crystal & space group & case & lab value & functional & remark & result \\
\hline
tetragonal CdHgZn₂Te₄ & P4̄m2 & selenium incorporated on the tellurium sublattice (next to 2 Hg and 2 Zn), Se doping level: 12.5% & - & optB88-vdW & - & calculated widest gap near the Fermi level 0.233 eV; calculated gap between filled and empty levels 0.233 eV \\
rock-salt YN & - & - & band gap 1.5 eV & hybrid DFT (HSE06) & - & calculated widest gap near the Fermi level 1.107 eV; calculated gap between filled and empty levels 1.107 eV \\
BaPb2C2O6F2 & R-3m & - & - & rVV10 & - & calculated widest gap near the Fermi level 4.041 eV; calculated gap between filled and empty levels 4.041 eV \\
rhombohedral MgCdIn₄O₈ & R3m & neutral magnesium antisite on the indium site (6-fold site), 28-atom simulation cell & - & hybrid DFT (HSE06) & - & calculated widest gap near the Fermi level 1.421 eV; calculated gap between filled and empty levels 0.417 eV; net spin moment of the cell 1 μB; largest spin moment on one atom 0.340 μB \\
tetragonal ordered Ga₀.₅Al₀.₅Sb & I4̄2d & tin incorporated on the antimony sublattice, 1-in-16 replacement & - & DFT (r2SCAN) & - & calculated widest gap near the Fermi level 0.907 eV; calculated gap between filled and empty levels 0.000 eV \\
trigonal Sn₃PtS₄Se₄ & P3m1 & aluminum incorporated on the tin sublattice (site 1 of 3), 1-in-9 replacement & - & hybrid DFT (HSE06) & doubtful: the k-mesh, or the interpolation on it, may be too coarse & calculated widest gap near the Fermi level 0.701 eV \\
monoclinic Sb₆Se₂Te₇ & Cm & - & - & M05-2X & - & calculated widest gap near the Fermi level 2.537 eV; calculated gap between filled and empty levels 2.537 eV \\
monoclinic Na₅NpO₆ & C2/m & potassium incorporated on the sodium sublattice (site 3 of 3), 1-in-15 replacement & - & hybrid DFT (HSE06) & - & calculated widest gap near the Fermi level 3.309 eV; calculated gap between filled and empty levels 3.309 eV \\
Ba2TiO4 & P21/c & - & - & M06-2X & - & calculated widest gap near the Fermi level 8.275 eV; calculated gap between filled and empty levels 8.275 eV \\
monoclinic Ag₂GeS₃ & Cm & - & Ag2GeS3 (Cmc21): band gap 1.98 eV (optical absorption edge) & vdW-DF-cx & - & calculated widest gap near the Fermi level 0.543 eV; calculated gap between filled and empty levels 0.543 eV \\
Mg2SiO4 & P-3m1 & Sb substituting for Si, 1 in 6 & undoped Mg2SiO4 (forsterite, Pnma): band gap 8.4 eV (single crystal) & r²SCAN+rVV10 & - & calculated widest gap near the Fermi level 2.587 eV; calculated gap between filled and empty levels 0.669 eV \\
monoclinic MoO₂Cl₂ & Cc & - & - & DFT (LDA) & - & calculated widest gap near the Fermi level 1.937 eV; calculated gap between filled and empty levels 1.937 eV \\
Hf3S2SeTe3 & P31m & neutral Te vacancy, 27-atom cell & - & MS0 & - & calculated widest gap near the Fermi level 0.452 eV; calculated gap between filled and empty levels 0.000 eV \\
tetragonal K₅PdO₂Br & P4/mmm & cesium incorporated on the potassium sublattice (10-fold site), 1-in-20 replacement & - & PBE0-1/3 & - & calculated widest gap near the Fermi level 2.918 eV; calculated gap between filled and empty levels 2.918 eV \\
orthorhombic ScZnGaO₄ & Imma & cadmium incorporated on the gallium sublattice, 1-in-4 replacement & - & hybrid DFT (HSE06) & - & calculated widest gap near the Fermi level 2.937 eV; net spin moment of the cell 1 μB; largest spin moment on one atom 0.169 μB \\
SrHfV2O8 & P-3m1 & neutral V interstitial, 36-atom cell & - & hybrid DFT (HSE06) & doubtful & calculated widest gap near the Fermi level 2.163 eV \\
monoclinic ordered SiS₀.₅Se₁.₅ & Cm & antimony incorporated on the silicon sublattice, Sb doping level: 25% & - & HSE06+D3(BJ) & - & calculated widest gap near the Fermi level 1.118 eV; calculated gap between filled and empty levels 0.689 eV; net spin moment of the cell 1 μB; largest spin moment on one atom 0.218 μB \\
monoclinic Bi₂GeO₅ & Cm & nitrogen incorporated on the oxygen sublattice (site 3 of 4), 1-in-20 replacement & Bi2GeO5 (orthorhombic, Cmc21): optical gap 3.35 eV (powder, nanostructure, from absorption edge near 370 nm, nanosheet microflowers, UV-vis diffuse reflectance) & DFT (PBEsol) & - & calculated widest gap near the Fermi level 1.498 eV; calculated gap between filled and empty levels 0.160 eV \\
Pt₃TeS₅ & - & neutral sulfur vacancy (site 3 of 5) in a sheet, 27-atom simulation cell & - & hybrid DFT (HSE06) & - & calculated widest gap near the Fermi level 0.921 eV; calculated gap between filled and empty levels 0.921 eV \\
MgB4 & Pnma & - & - & DFT (PBEsol) & - & calculated widest gap near the Fermi level 0.333 eV; calculated gap between filled and empty levels 0.333 eV \\
orthorhombic In₂Al₂PAs₃ & Pmm2 & silicon incorporated on the phosphorus sublattice, 1-in-4 replacement & - & hybrid DFT (HSE06) & - & calculated widest gap near the Fermi level 1.523 eV; calculated gap between filled and empty levels 0.000 eV \\
Na2ScCrSe4 & P2/m & - & - & DD-r²SCANH & - & calculated widest gap near the Fermi level 1.434 eV; calculated gap between filled and empty levels 1.434 eV; largest spin moment on one atom 3.156 μB \\
monoclinic ordered Ge₀.₁₂₅Si₀.₈₇₅ & P2/c & carbon incorporated on the germanium sublattice, 1-in-4 replacement & - & DFT (LDA) & - & calculated widest gap near the Fermi level 0.449 eV; calculated gap between filled and empty levels 0.449 eV \\
trigonal NaHgBiF₆ & P3 & neutral interstitial hydrogen, 27-atom simulation cell & - & hybrid DFT (HSE06) & - & calculated widest gap near the Fermi level 3.076 eV; calculated gap between filled and empty levels 1.268 eV; net spin moment of the cell 1 μB; largest spin moment on one atom 0.328 μB \\